tantalum rhenium sulfide TaReS$_{4}$ [P$\bar{3}$m1], pressure: 6 GPa by rev-vdW-DF2 -> unit cell dimension a 3.210 angstrom, lattice parameter c 22.70 angstrom, density ρ 8.124 g/cm3, avg. NN distance r$_{NN}$ 2.417 angstrom
hexagonal Ag$_4$Al$_5$Cu [No. 187] by revPBE -> calculated E$_{gap}$ 0.00 eV
rhombohedral PbS$_3$Zr [No. 160] by DFT (LDA) (remark: doubtful) -> density of states within about 0.2 eV of the Fermi energy 0.149 states/eV per atom
orthorhombic Fe$_2$NiPt [No. 47] by DFT-PBEsol -> density of states within about 0.2 eV of the Fermi energy 0.631 states/eV per atom, average v$_F$ 4.089 10⁵ m/s, spin polarization near the Fermi level -41.43 %, maximum atom-resolved spin moment 2.688 Bohr magnetons
Mg7ZnO8 [Cmmm], -0.75% uniaxial strain along [100] by DFT (LDA) -> volume per atom 9.0 Å3/atom
rhombohedral C$_2$HfTa [No. 166] by DFT-r2SCAN -> density of states within about 0.2 eV of the Fermi energy 0.263 states/eV per atom, average v$_F$ 7.998 10⁵ m/s
wurtzite ClCu, under uniaxial strain of -3% in the [11$\bar{2}$0] direction, other dimensions fixed by PBE+D4 -> calculated E$_{gap}$ 0.46 eV [experiment: unstrained ClCu (F-43m): band gap 3.4 eV]
cubic MoNb [No. 221] by DFT-r2SCAN -> volume per atom 16.7 Å3/atom
monoclinic AlGa$_3$In$_2$N$_6$ [No. 6], -1.5% biaxial strain parallel to (001) by DFT-PBE -> first-shell In bond distance (max.) 2.184 angstrom, strain component in the direction normal to (001) 0.725 %
tetragonal O$_2$PbSeTi [No. 123] by SevenNet-l3i5 (machine-learned potential) -> C44 21.53 GPa, VRH Poisson's ratio 0.285, polycrystalline longitudinal sound velocity 4.815 km s⁻¹, transverse sound velocity v$_t$ of the polycrystalline aggregate 2.638 km s⁻¹, Debye temperature derived from elastic moduli 342.5 K
Ge5Si2C [P3m1], +3% uniaxial strain along [11-20], other dimensions held by DFT-PBEsol -> strain-induced change in total energy 7.827 meV atom⁻¹, uniaxial normal stress (compression negative) 4.350 GPa
zinc-blende MnSe by AM05 (remark: not the ground state) -> volume per atom 25.2 Å3/atom [experiment: volume 24.64 Å³/atom (diffraction)]
ScGaAl2N4 [P3m1] by PET-OMat-S (machine-learned potential) -> volume per atom 11.9 Å3/atom
rock-salt HfN [No. 225], +0.5% biaxial strain parallel to (001) by DFT (LDA) -> volume per atom 11.2 Å3/atom [experiment: unstrained HfN (Fm-3m): volume 11.53 Å³/atom (diffraction)]
Mg2Zn2SSe3 [P3m1], +1% biaxial strain in the (0001) plane by PET-MAD-S 1.6 (machine-learned potential) -> volume per atom 24.0 Å3/atom
Ti2SSe2Te [P3m1] by r²SCAN+D3(BJ) -> density ρ 5.009 g/cm3, avg. NN distance r$_{NN}$ 2.555 angstrom, unit cell dimension a 3.500 angstrom, lattice parameter c 25.82 angstrom, ⟨d$_{NN}$⟩ (Ti site, 6-fold coordination) 2.590 angstrom
Li2NbBiO6 [R-3], -3% biaxial strain in the (11-20) plane, other dimensions held by DFT-PBEsol -> strain-induced change in total energy 21.09 meV atom⁻¹, direction-averaged in-plane stress σ$_{ip}$ (positive for tension) -10.73 GPa
Ni2Ag3Cu2Ga [Pmmm], -3% biaxial strain in the (001) plane by DFT-PBE (remark: doubtful) -> strain component in the direction normal to (001) 4.386 %
cubic BaHfO$_6$SrTi [No. 216] by DFT-HSE06 -> calculated E$_{gap}$ 3.96 eV
cubic Se$_2$Zr [No. 225] by rSCAN -> volume per atom 23.7 Å3/atom
trigonal GeSi$_2$ [No. 164], -1% biaxial strain parallel to (0001) by Tersoff (force field) -> volume per atom 20.5 Å3/atom
Rb2HCl [P4/mbm] by DFT-PBE -> density ρ 2.892 g/cm3, avg. NN distance r$_{NN}$ 3.063 angstrom, unit cell dimension a 7.823 angstrom, lattice parameter c 3.892 angstrom, ⟨d$_{NN}$⟩ (Rb site, 2-fold coordination) 2.942 angstrom
orthorhombic perovskite O$_3$SnSr [No. 62] by revPBE+D3(BJ) -> direction-averaged hole mass m$_h$ (harmonic mean) 2.172 m_0
tetragonal SSn$_2$Te [No. 123] by DFT-r2SCAN -> bulk modulus K 49 GPa
tetragonal Co$_2$HfPt$_2$ [No. 139] by MACE-MPA-0 (machine-learned potential) -> C44 43.11 GPa, VRH Poisson's ratio 0.417
monoclinic O$_4$SiSn [No. 5], +3% biaxial strain parallel to (010) by HSE06@PBE -> calculated E$_{gap}$ 4.94 eV
tetragonal AlO$_6$Sr$_2$Ta [No. 123], +3.6% shear deformation between [001] and [100] by PET-OMat-S (machine-learned potential) -> strain-induced change in total energy 5.473 meV atom⁻¹, shear stress 3.940 GPa
monoclinic PtSe$_4$Ti [No. 10], under an applied pressure of 4 GPa by r²SCAN+D3(BJ) -> first-shell Pt bond distance (max.) 2.532 angstrom, relative volume variation -8.327 %
TlGaSSe [P3m1] by PBE+D3(BJ) -> volume per atom 25.9 Å3/atom
rhombohedral Li$_2$NbO$_6$Ta [No. 148], (0001) in-plane biaxial strain of +3%, no out-of-plane cell relaxation by DFT-PBE (remark: without LO-TO splitting) -> highest-frequency Γ mode without LO–TO splitting 840 cm^-1
Mg2AsH [P4/mmm] by DFT-PBE -> density of states within about 0.2 eV of the Fermi energy 0.089 states/eV per atom, G$_H$ 38.96 GPa, Hill Young's modulus E$_H$ 95.54 GPa, C11 112.9 GPa, C12 45.81 GPa, C13 15.10 GPa
YSc2In2N5 [R3m], R3m order with 12% unlike pairs by PW91 (remark: doubtful: it includes the strain energy of another functional's geometry) -> relative energy vs. the R$\bar{3}$m ordering with 0% heteroatomic pairs 4.292 meV atom⁻¹